Simulation summary

r2SCAN+rVV10 gives Al6Ga2Co (P-62m) a volume of 16 Å³/atom.

Buckingham (force field) predicts that anatase (TiO2) (+2% equibiaxial strain in (001)) has a volume of 12 Å³/atom. Measurements on unstrained TiO2 (I41/amd) find a volume of 12.01 Å³/atom (diffraction).

PET-MAD-S 1.6 (machine-learned potential) predicts that zinc-blende HgTe (-2% equibiaxial strain in (110)) has a volume of 35 Å³/atom. As measured, unstrained HgTe (F-43m) has a volume of 33.50 Å³/atom (diffraction).

DFT-r2SCAN gives NbTiCrN3 (I4mm) (remark: not the ground state; doubtful) a volume of 10 Å³/atom.

GFN1-xTB (tight binding) gives Ge8SiC7 (P3m1) (-0.8% equibiaxial strain in (0001)) (remark: doubtful: it relaxed to a cell whose proportions differ from the given one's by over 8%) a volume of 14 Å³/atom.

MACE-MPA-0 (machine-learned potential) predicts that BiIn2Sb (P21/m) (+1.5% equibiaxial strain in (100)) has a volume of 32 Å³/atom.

DFT-PBEsol gives Pt5Cu2Ni (R-3m) a volume of 14 Å³/atom.

PBEsol+D3 gives chalcopyrite MgGeP2 (+1% equibiaxial strain in (001)) a volume of 22 Å³/atom.

DFT-PBEsol predicts that Co4MnTe6 (R-3) (-3% equibiaxial strain in (0001)) (remark: not the ground state) has a volume of 18 Å³/atom.

SevenNet-0+D3(BJ) (machine-learned potential) gives C8H4N2S2 (P21/c) (remark: doubtful: it relaxed to a cell whose proportions differ from the given one's by over 8%) a volume of 11 Å³/atom. Experimentally, it has a volume of 11.69 Å³/atom (153 K, diffraction).

DFT-PBEsol predicts that Al5Ga3PAs7 (Pm) (uniaxially strained by +0.8% along [001]) has a volume of 23 Å³/atom.

DFT-r2SCAN gives GaSbO4 (C2/m) a volume of 12 Å³/atom.

DFT-PBEsol gives Zn3Hg3Se4Te2 (Cm) (-1.6% equibiaxial strain in (100)) a volume of 27 Å³/atom.

SCAN+rVV10 predicts that Ti (Pm-3n) has a volume of 17 Å³/atom. When Ti (P63/mmc) is measured, the volume is 17.66 Å³/atom (diffraction).

DFT-PBEsol gives Pt3NiZn (Cmcm) (spins alternating (001) planes) a volume of 14 Å³/atom.

HISS predicts that Mg4Rb2Cs2Sb3As (I4mm) has a volume of 34 Å³/atom.

DFT-r2SCAN predicts that FeRuZrGe (F-43m) has a volume of 14 Å³/atom.

HSEsol predicts that Mg2LuBiO6 (R3) has a volume of 12 Å³/atom.

DFT-HSE06 gives CrNaSe2 (P-3m1) a volume of 21 Å³/atom. Experimentally, CrNaSe2 (R-3m) has a volume of 20.50 Å³/atom (300 K, diffraction).

rev-vdW-DF2 gives C3H9Br2IS (C2/c) a volume of 15 Å³/atom. Experimentally, C3H9Br2IS (C2/c) has a volume of 15.46 Å³/atom (293 K, diffraction).

vdW-DF-cx gives Cu3LiNaKP2 (R3m) a volume of 18 Å³/atom.

DFT-PBEsol gives ErRbS2 (R-3m) (under 6 GPa pressure) a volume of 23 Å³/atom. When ErRbS2 (R-3m) at ambient pressure is measured, the volume is 26.67 Å³/atom (293 K, diffraction).

DFT-PBEsol gives Sn3Ti3Ta2Zr (Amm2) a volume of 19 Å³/atom.

rVV10 predicts that C4H8N10O8 (P-1) (+0.8% biaxial strain in the (010) plane) has a volume of 10 Å³/atom. As measured, unstrained C4H8N10O8 (P-1) has a volume of 9.79 Å³/atom (296 K, diffraction).